| formula | symmetry | system | theory | remark | result | lab value |
|---|---|---|---|---|---|---|
| CsCl-type LaHg | - | under biaxial strain of +3% in the (001) plane | DFT-PBEsol | doubtful | strain energy 4.892 meV atom⁻¹ | - |
| ordered In0.8Ga0.2P | Imm2 | -3.6% axial strain along [001] at fixed cross-section | DFT (LDA) | - | hole effective mass mh* harmonically averaged over directions 0.156 m_0 | - |
| ordered In0.5Ga0.5P | P3m1 | - | DFT-PBEsol | - | volume per atom 22.7 Å³ per atom | - |
| Sr2Y2CP2 | P-6m2 | - | DFT-PBEsol | without LO-TO splitting | highest-frequency Γ mode without LO–TO splitting 431 1/cm | - |
| CsCoCl3 | P63/mmc | ferromagnetic (0001) sheets with alternating magnetization | r2SCAN+rVV10 | - | density of states within about 0.2 eV of the Fermi energy 1.086 states/eV per atom; maximum spin magnetic moment on a single atom 2.583 Bohr magnetons | CsCoCl3 (P63/mmc): ordered moment = 3.11 μB (single crystal, for Co, neutron diffraction) |
| Ti4HfCN4 | R3m | under biaxial strain of -2.25% in the (0001) plane | DFT (LDA) | - | strain along the (0001) plane normal 1.672 % | - |
| HfSn2 | P6222 | +2.4% (0001) biaxial strain, out-of-plane dimension fixed | r2SCAN+SOC | - | density of states within about 0.2 eV of the Fermi energy 0.414 states/eV per atom; average in-plane stress (tensile positive) 5.036 GPa | - |
| MgFeF4 | Cmmm | -2.25% uniaxial strain along [001], other dimensions held | DFT-PBEsol | doubtful | wavenumber of the lowest-lying optical phonon at the Brillouin zone centre (negative if imaginary) -58.44 1/cm | - |
| Pb2ZrTiO6 | P4/mmm | - | DFT-PBEsol | doubtful: it includes the strain energy of another functional's geometry | formation energy -2.44 eV/atom | - |
| Ir2NbMoO8 | Pm | - | DFT-r2SCAN | doubtful | density of states within about 0.4 eV of the Fermi energy 0.311 states/eV per atom; maximum spin magnetic moment on a single atom 1.635 Bohr magnetons | - |
| AgAlO2 | I4mm | P = 8 GPa | r2SCAN+D3(BJ) | - | density of states within about 0.2 eV of the Fermi energy 0.179 states/eV per atom; mean Fermi speed 3.201 10⁵ m/s | - |
| scheelite-type YTaO4 | - | - | DFT-PBEsol | - | calculated density 7.631 g/cm³; average nearest-neighbor distance 1.959 Å; a 5.175 Å; c 10.85 Å; Ta-site bond length averaged over the 4 nearest neighbours 1.887 Å | YTaO4 (phase not stated): density = 7.5 g/cm³ (Nb-activated phosphor) |
| GeSi7 | I-42m | on the lattice of SnSi7 | DFT-PBE | - | elastic tensor component C13 34.92 GPa; elastic tensor component C33 125.9 GPa; elastic tensor component C44 67.56 GPa; Poisson's ratio (Voigt–Reuss–Hill average) 0.158; polycrystalline longitudinal sound velocity 7.488 km s⁻¹; transverse elastic wave velocity in the polycrystal 4.772 km s⁻¹ | - |
| B2 LuIr | Pm-3m | -0.5% biaxial strain in the (001) plane | DFT-r2SCAN | - | computed Eg 0.00 eV | - |
| PrBi2O4I | P4/mmm | +0.5% strain applied along the [100] axis | DFT-PBEsol | - | magnetization M 0.23 μB per atom | - |
| cubic ZnS | - | - | PW91 | doubtful: it includes the strain energy of another functional's geometry | total-energy difference E − E_R3m -1.63 meV atom⁻¹ | - |
| HgTl2C2 | P-3m1 | - | rev-vdW-DF2 | - | density of states within about 0.2 eV of the Fermi energy 0.553 states/eV per atom | - |
| SnGe2SiO8 | C2/m | - | DFT (LDA) | - | computed Eg 2.17 eV | - |
| Be3MgO4 | I-42m | under biaxial strain of -1.5% in the (100) plane | DFT-r2SCAN | - | c 7.682 Å; calculated density 3.069 g/cm³; average nearest-neighbor distance 1.683 Å; shortest O nearest-neighbour distance 1.644 Å; longest O–X distance (X = first-shell neighbor) 1.685 Å; strain along the (100) plane normal 1.433 % | - |
| LiCdAuSn | F-43m | - | optB88-vdW | - | computed Eg 0.00 eV | - |
| HfNbN2 | P-1 | - | DFT-r2SCAN | - | density of states within about 0.4 eV of the Fermi energy 0.229 states/eV per atom | - |
| Sn4SSe2Te | Cm | - | DFT-PBE | - | volume per atom 29.2 Å³ per atom | - |
| Fe3Co7 | Amm2 | +2% biaxial strain in the (001) plane, other dimensions held | EAM (force field) | - | strain energy 10.14 meV atom⁻¹; average in-plane stress (tensile positive) 6.865 GPa | - |
| Hg4S2SeTe | P1 | Cm-type order, 54% pairs of dissimilar atoms | DFT-PBEsol | - | volume per atom 28.5 Å³ per atom | - |